We ran DFT-r2SCAN on Ba₄Pd₃Au (space group Pmm2) and found that its interband ε2 (3 eV) is 9.8 and its interband ε2 (5 eV) is 4.0.

When BaInCl3 (space group P21/m) is calculated with r²SCAN+rVV10, the band centre from the valence band top (filled shells, Cl 3p) is -2.33 eV.

We ran DFT-r2SCAN on LiTlOs₂O₈ (space group C2/m) and found that its states at the Fermi level is 0.051 per eV per atom.

When La₃PrZr₄O₁₄ (space group R3̄m) is calculated with DFT-r2SCAN, the electron mass (in the ab plane) is 1.1 m_e and the electron mass (along c) is 1.3 m_e.

When ScPtAu₂ (space group I4̄m2) is calculated with DFT-r2SCAN, the colour CIELAB (L*) is 79, the colour CIELAB (a*) is -1, the colour CIELAB (b*) is 2 and the colour CIELAB (C*) is 3.

When YNiIr₂Si₂ (space group Imma) is calculated with DFT-r2SCAN, the reflectance (450 nm) is 46 %, the reflectance (550 nm) is 47 %, the reflectance (633 nm) is 53 % and the reflectance (650 nm) is 53 %.

We ran DFT-r2SCAN on PtCuAu (space group Cmcm) and found that its mean Bader basin volume (Pt) is 16.6 Å³, its mean Bader basin volume (Cu) is 10.8 Å³ and its mean Bader basin volume (Au) is 17.3 Å³.

When Li₂PaWO₆ (space group P1̄) is calculated with DFT-r2SCAN, the site moments (Pa) is 0.15 μB and the site moments (W) is 0.36 μB.

In experiments on C2H3KN8O2 (P-1), the volume is 11.16 Å³/atom (293 K, diffraction). When C₂H₃KN₈O₂ (space group P1̄) is calculated with r²SCAN+rVV10, the volume is 10.6 Å³ per atom.

When Ta₄CrFe₃ (space group P4/mmm) is calculated with DFT-r2SCAN, the bulk modulus is 213 GPa.

When SrNi₃ (space group Pmmn) is calculated with DFT-r2SCAN, the magnetisation is 0.19 T and the spin polarisation at Fermi level is -40 %.

When Cs₂TiI₂Cl₄ (space group I4/mmm) is calculated with r²SCAN + spin-orbit coupling, the valence spin splitting is 0.00 meV, the valence spin splitting coefficient α is 0.00 eV Å, the conduction spin splitting is 0.00 meV and the conduction spin splitting coefficient α is 0.00 eV Å.